Calculated properties

RbTlAg2Te2 (P-3m1), P-3m1 order with 62% unlike pairs
functional: PET-OMAD-S (machine-learned potential)
energy relative to the P-3m1 order with 25% unlike pairs: 11.67 meV/atom

TiMo2TaSi4 (Pmm2)
functional: DFT (PBEsol)
lattice constant a: 3.088 Å
lattice constant b: 7.957 Å
lattice constant c: 4.771 Å
density: 7.552 g/cm³
mean distance to the nearest neighbour: 2.585 Å

Ti1 V3 W8 (No. 115)
functional: DFT (PBEsol)
density of states within about 0.4 eV of the Fermi level: 1.087 states/eV per atom
spin polarisation near the Fermi level: 11.43 %
largest spin moment on one atom: 0.569 μB

D022 NbAl3
functional: PET-OMat-S (machine-learned potential)
remark: without LO-TO splitting
highest zone-center phonon frequency: 350 cm-1

H1 La2 Na1 O3 (No. 71)
functional: HSE06 hybrid DFT
calculated band gap: 3.7 eV

CaRh2O6 (P-31m)
functional: r2SCAN meta-GGA
remark: doubtful: the average over energy may be far from the value at the Fermi level itself, and can even change the other way
density of states within about 0.2 eV of the Fermi level: 0.467 states/eV per atom

Ga1 Mn3 (No. 221)
functional: DFT-LDA
net magnetic moment: 1.0 μB/atom
observed: Ga1 Mn3 (D0_22, I4/mmm): saturation moment per atom = 0.1 μB

Ge1 O12 Si3 Zn4 (No. 2), at 10 gigapascals
functional: HSE06 hybrid DFT
lattice constant a: 4.803 Å
lattice constant b: 4.904 Å
lattice constant c: 6.978 Å
density: 6.168 g/cm³
mean distance to the nearest neighbour: 1.816 Å
shortest distance from O to its first shell of neighbours: 1.744 Å

Cd2 In1 O6 Sb1 (No. 146), at the lattice parameters of Mg2InSbO6
functional: WC
calculated smallest direct gap: 1.470 eV

Ca1 O3 Zn2 (No. 71), at 20 gigapascals
functional: B3LYP
calculated band gap: 3.7 eV

Cr4 Sn1 (No. 87)
functional: HSE06 hybrid DFT
lowest optical phonon at the zone centre (negative if imaginary): 190.3 cm⁻¹

Nb1 O6 Pb2 Y1 (No. 12)
functional: MACE-MPA-0 (machine-learned potential)
formation energy: -2.4 eV/atom

C2H6Se6 (No. 14)
functional: r2SCAN+D3(BJ)-ATM
hole mass (harmonic mean over directions): 2.137 m_e

Mn2 Sc1 Sn2 (No. 139)
functional: DFT (PBEsol)
remark: not the ground state
formation energy: 0.0 eV/atom

Co7 Cr1 (No. 123)
functional: DFT (PBEsol)
remark: doubtful
formation energy: 0.0 eV/atom

Ag3 In2 (No. 70)
functional: DFT (PBEsol)
formation energy: 0.0 eV/atom

BaGa2Al2O7 (R32)
functional: vdW-DF-cx
mean electron effective mass: 0.46 m_e

As1 I6 Li2 Tl1 (No. 148)
functional: MACE-MPA-0 (machine-learned potential)
shear modulus (Hill average): 5.89 GPa
Young's modulus (Hill average): 14.88 GPa
elastic constant C11: 25.15 GPa
elastic constant C12: 7.78 GPa
elastic constant C13: 5.25 GPa
elastic constant C33: 13.05 GPa

Y4In2O (P21/m)
functional: r2SCAN meta-GGA
shortest distance from Y to its first shell of neighbours: 2.205 Å
longest distance from Y to its first shell of neighbours: 2.212 Å

InFeI3 (C2/m)
functional: r2SCAN+rVV10
net magnetic moment: 0.8 μB/atom

C10H14N4O3 (No. 2)
functional: r2SCAN+D3(BJ)
remark: doubtful: the cell isn't fully relaxed
calculated smallest direct gap: 3.013 eV

Hg6 Mg1 Pb1 Se8 (No. 6)
functional: DFT (PBEsol)
formation energy: -0.3 eV/atom

Al1 In1 P1 Sb1 (No. 115), at the lattice parameters of InGaPSb
functional: PET-MAD-S 1.6 (machine-learned potential)
elastic constant C44: 37.71 GPa
Poisson's ratio (Hill average): 0.289
longitudinal speed of sound in a polycrystal: 4.649 km/s
transverse speed of sound in a polycrystal: 2.533 km/s
elastic Debye temperature: 279.9 K

Ni3 Pd2 Rh1 (No. 123)
functional: DFT (PBEsol)
net magnetic moment: 0.6 μB/atom

Pt6AgAu (P4/mmm), +1.5% biaxial strain in the (001) plane
functional: PET-OMat-S (machine-learned potential)
energy relative to the unstrained cell: 2.795 meV/atom
mean in-plane stress, positive in tension: 1.774 GPa

Hg5 Ta1 (No. 123)
functional: DFT-LDA
density of states within about 0.2 eV of the Fermi level: 0.616 states/eV per atom

D88 Mn5Ge3, +1.2% equibiaxial strain in (0001)
functional: CHGNet 0.3.0 (machine-learned potential)
energy relative to the unstrained cell: 2.662 meV/atom
mean in-plane stress, positive in tension: 2.418 GPa

Li1 Ni1 Pd1 Sc1 (No. 216), at the lattice parameters of MgScPdNi
functional: DFT-LDA
net magnetic moment: 0.0 μB/atom

Al4 Ga1 N2 P3 (No. 119), uniaxial [001] strain of +1%
functional: HSE06 hybrid DFT
calculated smallest direct gap: 0.542 eV
energy relative to the unstrained cell: 0.481 meV/atom
uniaxial stress, positive in tension: 0.944 GPa

C32H34N2O2S2 (P-1)
functional: r2SCAN+D3(BJ)
lattice constant a: 5.022 Å
density: 1.396 g/cm³
mean distance to the nearest neighbour: 1.165 Å
observed: a = 5.055, b = 8.317, c = 16.473 Å (single crystal, 173 K, single-crystal X-ray diffraction, on the paper's own axes)

Ga2TeS (P-3m1), P-3m1 order with 0% unlike pairs
functional: HSE06+D3
volume: 26 Å³/atom

hexagonal WO3 (No. 191), +2% equibiaxial strain in (11-20)
functional: DFT (PBEsol)
energy relative to the unstrained cell: 17.41 meV/atom
mean in-plane stress, positive in tension: 9.251 GPa